Simulation summary

1. triclinic ZnYGaSe₂STe (P1, no. 1): DFT (PBEsol) me* 0.50 m₀
2. monoclinic LuWN₃ (P2₁/m, no. 11): DD-RSH-CAM calculated minimum vertical band gap 2.416 eV
3. cubic LiMgRhH₆ (F4̄3m, no. 216): MACE-MPA-0 (machine-learned potential) volume per atom 8 Å³/atom
4. Ca2AuCuP2 (P-6m2), +1% biaxial strain in the (10-10) plane: hybrid DFT (HSE06) strain-induced change in total energy 1.698 meV atom⁻¹, average in-plane stress (tensile positive) 1.321 GPa
5. ZrAu5P (P4/mmm): hybrid DFT (HSE06) E_f 0.0 eV/atom
6. tetragonal Sn₂CuIn (P4/mmm, no. 123): HSE03 calculated band-gap energy 0.0 eV
7. monoclinic BaHfSb₂O₈ (C2/m, no. 12): DD-r2SCANH calculated minimum vertical band gap 5.977 eV
8. rhombohedral GaZrCN (R3m, no. 160): DFT (r2SCAN) volume per atom 13 Å³/atom
9. tetragonal FrInO₂ (I4̄2d, no. 122), +2% [100] uniaxial strain: DFT (r2SCAN) (remark: without LO-TO splitting) ω_max(Γ) 682 1/cm
10. orthorhombic BaMgS₂ (Cmcm, no. 63): GW (G0W0@PBEsol) calculated band-gap energy 3.6 eV
11. rhombohedral InSnSb₂ (R3̄m, no. 166): hybrid DFT (HSE06) E_f 0.0 eV/atom
12. tetragonal YZrIr₂Al (I4̄m2, no. 119), +2.4% strain along [001], no Poisson relaxation: DFT (r2SCAN) ⟨dNN⟩ 2.759 angstrom, smallest first-neighbour distance of aluminum 2.651 angstrom, longest Al–X distance (X = first-shell neighbor) 2.921 angstrom
13. monoclinic HgCd₃SSe₃ (Cm, no. 8): DFT (PBEsol) θD from the mean sound velocity 177.8 K
14. tetragonal Sr₂HfZrO₆ (I4/m, no. 87): DFT-LDA me* 0.65 m₀
15. orthorhombic ordered PbSe₀.₆Te₀.₄ (Immm, no. 71): hybrid DFT (HSE06) calculated band-gap energy 0.8 eV
16. cubic ordered MgS₀.₂₅Se₀.₇₅ (Pm3̄m, no. 221), -1.6% [110] uniaxial strain: hybrid DFT (HSE06) calculated minimum vertical band gap 2.736 eV
17. Be3CdSe2Te2 (Fmm2): hybrid DFT (HSE06) (remark: doubtful: it includes the strain energy of another functional's geometry) E_f -0.6 eV/atom
18. Si4CGe3 (P-4m2): DFT-LDA (remark: doubtful: it includes the strain energy of another functional's geometry) E_f 0.3 eV/atom
19. BaMnAs (P4/nmm): hybrid DFT (HSE06) (remark: doubtful: it relaxed to a cell whose proportions differ from the given one's by over 8%; without LO-TO splitting) ω_max(Γ) 205 1/cm
20. Ga2B2AsSb3 (R3m): hybrid DFT (HSE06) E_f 0.1 eV/atom
21. orthorhombic VW₂MoSi₈ (Pmmm, no. 47): PET-OMat-S (machine-learned potential) GH 155.5 GPa, aggregate Young's modulus Y (VRH) 370.9 GPa, Poisson's ratio (Hill) 0.192, polycrystalline longitudinal sound velocity 7.326 km s⁻¹, isotropic aggregate VS 4.522 km s⁻¹, θD from the mean sound velocity 624.5 K
22. orthorhombic MgSnO₃ (Imma, no. 74): DFT (PBEsol) ε∞ (isotropic average) 4.247, long-wavelength refractive index n∞ averaged over polarisation directions 2.061
23. cubic Ba₂NaIn (Fm3̄m, no. 225): hybrid DFT (HSE06) D(E) averaged from about 0.2 eV below to about 0.2 eV above EF 0.837 states/eV per atom, average band velocity magnitude at EF 2.784 10⁵ m/s
24. Sn2Te5 (C2/m): DFT (r2SCAN) hole conductivity effective mass (directional harmonic mean) 0.127 m₀
25. monoclinic Ca₂V₂O₇ (C2/m, no. 12): DFT (PBEsol) calculated band-gap energy 3.1 eV [measured: Ca2V2O7 (P-1): band gap 2.67 eV (powder, UV-visible absorption edge)]
26. Ti2N2O (Cmc21): PET-OMAD-S (machine-learned potential) (remark: without LO-TO splitting) ω_max(Γ) 854 1/cm
27. orthorhombic LuScIn₂N₄ (Cmmm, no. 65): MACE-MPA-0 (machine-learned potential) lowest optical phonon frequency at Γ (imaginary shown as negative) 107.2 1/cm
28. ZnS (P63mc), +0.5% uniaxial strain along [1-100]: DFT (r2SCAN) strain-induced change in total energy 0.154 meV atom⁻¹, σ (uniaxial, tension positive) 0.511 GPa
29. ZnCN2 (I-42d), at 4 GPa: AM05+U calculated band-gap energy 3.9 eV [measured: ZnCN2 (I-42d) at ambient pressure: band gap 4.32 eV (indirect gap)]
30. tetragonal Sr₄Ir₄AlGaSi₂ (I4mm, no. 107): DFT (PBEsol) bulk modulus B0 51 GPa
31. trigonal TiAs₂O₆Cl₂ (P3̄, no. 147): HSE06+D3 ρ 2.753 g/cm³, ⟨dNN⟩ 1.774 angstrom, lattice constant a 5.138 angstrom, lattice constant c 9.618 angstrom, average Cl nearest-neighbor distance 2.104 angstrom
32. tetragonal Sc₃CoIn₂ (P4/mmm, no. 123), (110)-plane biaxial strain: +2.4%: WC calculated band-gap energy 0.0 eV